Computed values

crystal	space group	case	method	remark	result	observed
rock-salt KCl	Fm-3m	pressure: 2 GPa	r2SCAN meta-GGA	-	volume 28.6 Å³ per atom	KCl (Fm-3m) at ambient pressure: volume = 30.94 Å³/atom (diffraction)
CdHg2Te3	C2	uniaxially strained by +3% along [100]	DFT (PBE)	-	energy relative to the unstrained cell 2.166 meV/atom; uniaxial stress, positive in tension 0.698 GPa	-
BiP	-	freestanding sheet	PET-MAD-S 1.6 (machine-learned potential)	doubtful: it relaxed to a cell whose proportions differ from the given one's by over 8%	energy of formation 0.16 eV per atom	-
Fe4CoPtNi4	Pm	-	EAM (force field)	-	bulk modulus 157 GPa	-